Compound	Symmetry	System	Method	Remark	Result	experiment
TiMoCu2	Pmmm, No. 47	-	revPBE	-	density of states within about 0.2 eV of the Fermi level 1.074 states/eV per atom; mean Fermi velocity 3.355 10⁵ m/s	-
alpha-titanium	-	-	DFT (PBE)	-	density of states within about 0.2 eV of the Fermi level 1.079 states/eV per atom; mean Fermi velocity 2.551 10⁵ m/s	-
silver oxide (Ag2O)	P-3m1, No. 164	lattice parameters set to Ti2O values	DFT (PBEsol)	-	density of states within about 0.2 eV of the Fermi level 0.518 states/eV per atom; mean Fermi velocity 4.747 10⁵ m/s; Drude plasma energy (mean over directions) 5.593 eV; Drude plasma energy (in the basal plane) 5.542 eV; Drude plasma energy (along c) 5.696 eV; resistivity times mean free path, ρλ (mean over directions) 8.923 10⁻¹⁶ Ω m²	-
HfV2NbN4	P-6m2, No. 187	-	r2SCAN meta-GGA	-	density of states within about 0.2 eV of the Fermi level 0.236 states/eV per atom; shear modulus (Hill average) 185.6 GPa; Young's modulus (Hill average) 464.3 GPa; elastic constant C11 573.6 GPa; elastic constant C12 172.3 GPa; elastic constant C13 156.7 GPa	-
PbGaGeH	P3m1, No. 156	-	DFT (PBEsol)	-	density of states within about 0.2 eV of the Fermi level 0.149 states/eV per atom	-
BaZn2Si2	I4/mmm, No. 139	-	DFT-LDA	-	density of states within about 0.2 eV of the Fermi level 0.186 states/eV per atom	-
MgAg	Pm-3m, No. 221	lattice parameters set to YAg values	LDA (VWN)	-	density of states within about 0.2 eV of the Fermi level 0.334 states/eV per atom; mean Fermi velocity 12.78 10⁵ m/s	-
hexagonal close-packed yttrium	-	-	DFT (PBEsol)	-	density of states within about 0.2 eV of the Fermi level 1.944 states/eV per atom; mean Fermi velocity 2.651 10⁵ m/s; Drude plasma energy (mean over directions) 4.149 eV; Drude plasma energy (in the basal plane) 3.490 eV; Drude plasma energy (along c) 5.222 eV; resistivity times mean free path, ρλ (mean over directions) 9.837 10⁻¹⁶ Ω m²	-
L12 ScPt3	Pm-3m, No. 221	under uniaxial strain of +4.5% in the [001] direction, other dimensions fixed	DFT (PBEsol)	-	density of states within about 0.2 eV of the Fermi level 0.713 states/eV per atom; mean Fermi velocity 3.718 10⁵ m/s; Drude plasma energy (mean over directions) 4.636 eV; Drude plasma energy (in the basal plane) 4.669 eV; Drude plasma energy (along c) 4.568 eV; resistivity times mean free path, ρλ (mean over directions) 10.47 10⁻¹⁶ Ω m²	-
scandium monoselenide (ScSe)	Fm-3m, No. 225	lattice parameters set to ScS values	DFT (PBEsol)	-	density of states within about 0.2 eV of the Fermi level 0.474 states/eV per atom; mean Fermi velocity 7.853 10⁵ m/s; shear modulus (Hill average) 63.02 GPa; Young's modulus (Hill average) 167.2 GPa; elastic constant C11 400.3 GPa; elastic constant C12 40.58 GPa	-
Ca3SiN	Pm-3m, No. 221	-	PW91	-	density of states within about 0.2 eV of the Fermi level 0.756 states/eV per atom	-
platinum (Pt)	-	+3% isotropic strain within the (001) plane	DFT-LDA	-	density of states within about 0.2 eV of the Fermi level 1.759 states/eV per atom; mean Fermi velocity 4.237 10⁵ m/s; Drude plasma energy (mean over directions) 8.826 eV; Drude plasma energy (in the basal plane) 8.779 eV; Drude plasma energy (along c) 8.917 eV; resistivity times mean free path, ρλ (mean over directions) 3.567 10⁻¹⁶ Ω m²	unstrained Pt (Fm-3m): plasma energy 5.15 eV (Drude fit by eye to infrared optical constants), plasma energy 6.6 eV (300 K, infrared Drude fit); unstrained Pt (fcc, Fm-3m): plasma energy 5.15 eV (optical)
NbGa3	I4/mmm	-	DFT-LDA	-	density of states within about 0.2 eV of the Fermi level 0.156 states/eV per atom; mean Fermi velocity 3.598 10⁵ m/s	-
B1 scandium antimonide	-	-	r2SCAN meta-GGA	-	density of states within about 0.2 eV of the Fermi level 0.145 states/eV per atom; shear modulus (Hill average) 41.33 GPa; Young's modulus (Hill average) 103.8 GPa; elastic constant C11 160.7 GPa; elastic constant C12 25.61 GPa; elastic constant C44 29.41 GPa	-
TiVMoC2	R3m, No. 160	-	DFT (PBEsol)	-	density of states within about 0.2 eV of the Fermi level 0.410 states/eV per atom; shear modulus (Hill average) 141.8 GPa; Young's modulus (Hill average) 357.1 GPa; elastic constant C11 470.8 GPa; elastic constant C12 104.2 GPa; elastic constant C13 156.2 GPa	-
YGa2	P6/mmm, No. 191	-	r2SCAN meta-GGA	-	density of states within about 0.2 eV of the Fermi level 0.361 states/eV per atom; mean Fermi velocity 6.849 10⁵ m/s; Drude plasma energy (mean over directions) 4.881 eV; Drude plasma energy (in the basal plane) 5.158 eV; Drude plasma energy (along c) 4.275 eV; resistivity times mean free path, ρλ (mean over directions) 15.30 10⁻¹⁶ Ω m²	-
HfZrCSi	P4/mmm	-	DFT (PBEsol)	-	density of states within about 0.2 eV of the Fermi level 0.184 states/eV per atom; mean Fermi velocity 4.301 10⁵ m/s; shear modulus (Hill average) 95.30 GPa; Young's modulus (Hill average) 238.8 GPa; elastic constant C11 287.9 GPa; elastic constant C12 140.1 GPa	-
IrCu	P4/mmm, No. 123	-	MS2	-	density of states within about 0.2 eV of the Fermi level 1.473 states/eV per atom; mean Fermi velocity 3.487 10⁵ m/s	-
ThCr2Si2-type LaCo2Si2	I4/mmm	-	optB88-vdW	-	density of states within about 0.2 eV of the Fermi level 0.772 states/eV per atom	-
B20 PdAl	-	-	DFT (PBE)	-	density of states within about 0.2 eV of the Fermi level 0.264 states/eV per atom	-
delta′-NbN	P63/mmc	-	revTPSS	-	density of states within about 0.2 eV of the Fermi level 0.192 states/eV per atom; mean Fermi velocity 4.516 10⁵ m/s	-
fcc Ca	Fm-3m	-3% biaxial strain in the (001) plane	PBE+D3(BJ)	-	density of states within about 0.2 eV of the Fermi level 1.253 states/eV per atom; mean Fermi velocity 3.478 10⁵ m/s; Drude plasma energy (mean over directions) 3.851 eV; Drude plasma energy (in the basal plane) 3.868 eV; Drude plasma energy (along c) 3.818 eV; resistivity times mean free path, ρλ (mean over directions) 12.44 10⁻¹⁶ Ω m²	-
LaPb3	Pm-3m	-	r²SCAN+D3(BJ)	-	density of states within about 0.2 eV of the Fermi level 0.629 states/eV per atom	-
TiRuNiSi2	I-4m2, No. 119	-	AM05	-	density of states within about 0.2 eV of the Fermi level 0.576 states/eV per atom	-
VSe	P63/mmc	-	TPSS	not the ground state	density of states within about 0.2 eV of the Fermi level 0.591 states/eV per atom; mean Fermi velocity 3.256 10⁵ m/s; spin polarisation near the Fermi level 31.01 %; largest spin moment on one atom 1.900 μB	-
AlB2-type HfB2	P6/mmm	-	DFT-LDA	-	density of states within about 0.2 eV of the Fermi level 0.099 states/eV per atom; shear modulus (Hill average) 263.5 GPa; Young's modulus (Hill average) 600.7 GPa; elastic constant C11 644.0 GPa; elastic constant C12 76.33 GPa; elastic constant C13 142.2 GPa	shear modulus 228 GPa, Young's modulus 480 GPa (hexagonal)
gold (Au)	I4/mmm, No. 139	-	DFT (PBEsol)	-	density of states within about 0.2 eV of the Fermi level 0.283 states/eV per atom; mean Fermi velocity 13.43 10⁵ m/s; Drude plasma energy (mean over directions) 8.924 eV; Drude plasma energy (in the basal plane) 8.936 eV; Drude plasma energy (along c) 8.900 eV; resistivity times mean free path, ρλ (mean over directions) 8.400 10⁻¹⁶ Ω m²	Au (Fm-3m): plasma energy 8.83 eV (optical constants), plasma energy 8.7 eV; Au (phase not stated): plasma energy 9.03 eV (Drude parameter)
CuWAl6	P4/mmm, No. 123	-	DFT (PBE)	-	density of states within about 0.2 eV of the Fermi level 0.629 states/eV per atom	-
Pd2Cd3	P-3m1, No. 164	-	rev-vdW-DF2	-	density of states within about 0.2 eV of the Fermi level 0.380 states/eV per atom	-
WC-type molybdenum phosphide	-	+3% isotropic strain within the (10-10) plane	DFT (PBEsol)	-	density of states within about 0.2 eV of the Fermi level 0.399 states/eV per atom; mean Fermi velocity 6.119 10⁵ m/s; Drude plasma energy (mean over directions) 5.417 eV; resistivity times mean free path, ρλ (mean over directions) 11.17 10⁻¹⁶ Ω m²; energy relative to the unstrained cell 36.23 meV/atom; mean in-plane stress, positive in tension 13.15 GPa	-
WMoGeSi	P3m1, No. 156	-	r2SCAN meta-GGA	-	density of states within about 0.2 eV of the Fermi level 0.333 states/eV per atom; mean Fermi velocity 4.324 10⁵ m/s; Drude plasma energy (mean over directions) 3.568 eV; Drude plasma energy (in the basal plane) 3.163 eV; Drude plasma energy (along c) 4.265 eV; resistivity times mean free path, ρλ (mean over directions) 18.78 10⁻¹⁶ Ω m²	-
AlB2-type vanadium diboride	-	-	DFT (PBEsol)	-	density of states within about 0.2 eV of the Fermi level 0.392 states/eV per atom; mean Fermi velocity 5.052 10⁵ m/s; shear modulus (Hill average) 255.5 GPa; Young's modulus (Hill average) 596.8 GPa; elastic constant C11 710.8 GPa; elastic constant C12 126.0 GPa	Young's modulus 510 GPa